DFT results

1. SnSb7 (R3m): MACE-MPA-0 (machine-learned potential) bulk modulus 33 GPa
2. GaInPAs (R3m), (0001) biaxial strain, ε = -0.75%: DFT (LDA) strain normal to the (0001) plane 0.413 %
3. PtTiSi (Pnma), (010) biaxial strain, ε = +2%: DFT-PBEsol volume 14.8 Å³/atom
4. TaS2 (R-3m), (0001) biaxial strain, ε = -0.5%: PBE+D3(BJ) volume 18.6 Å³/atom [lab value: unstrained TaS2 (Fmm2): volume = 35.06 Å³/atom (diffraction)]
5. PdCoNi6 (R-3m), at 10 GPa: DFT-PBEsol magnetic moment 0.66 μB/atom
6. NiKCsF4 (P4/mmm): DFT-r2SCAN calculated gap between filled and empty bands at the mesh's k-points, which can be wider than the band gap (0 if under 0.1 eV) 2.84 eV
7. Co2SiWO7 (Cm): DFT-PBEsol largest spin moment on one atom 2.493 μB
8. Co7Fe (Fmmm), biaxially strained by -3% in the (010) plane, cell otherwise fixed: DFT-PBE density of states within about 0.2 eV of the Fermi level 1.032 states/eV per atom, spin polarisation near the Fermi level -68.81 %, largest spin moment on one atom 2.562 μB, mean in-plane stress, positive in tension -15.99 GPa
9. V6O7F5 (C2): DFT-r2SCAN magnetic moment 0.61 μB/atom
10. Al2LaYO6 (P-3m1): DFT-PBE electron effective mass 0.40 m_e
11. CSi7 (I-42m): DFT-PBE calculated smallest direct gap 0.357 eV
12. Cr2SSe (P3m1): PW91 density of states within about 0.2 eV of the Fermi level 0.685 states/eV per atom, mean Fermi velocity 2.865 10⁵ m/s, spin polarisation near the Fermi level 99.99 %, largest spin moment on one atom 3.430 μB
13. NbZrBa2O6 (P4/mmm), uniaxial strain ∥ [100]: +1%: MACE-MPA-0 (machine-learned potential) volume 15.0 Å³/atom
14. 19H-SiC, (0001) biaxial strain, ε = +3%: DFT-r2SCAN lattice constant a 3.170 Å, lattice constant c 47.61 Å, density 3.054 g/cm³, mean distance to the nearest neighbour 1.895 Å, shortest distance from C to its first shell of neighbours 1.892 Å, longest distance from C to its first shell of neighbours 1.931 Å [lab value: unstrained SiC (19H, P3m1): a = 3.08, c = 47.85 Å; unstrained SiC (6H, P63mc): density = 3.21 g/cm³]
15. FeNiB2 (Pmn21): DFT (LDA) (remark: doubtful) density of states within about 0.2 eV of the Fermi level 0.277 states/eV per atom
16. Sc3InAlN5 (Cm), +3.6% biaxial strain in the (100) plane: DFT-r2SCAN electron effective mass 0.53 m_e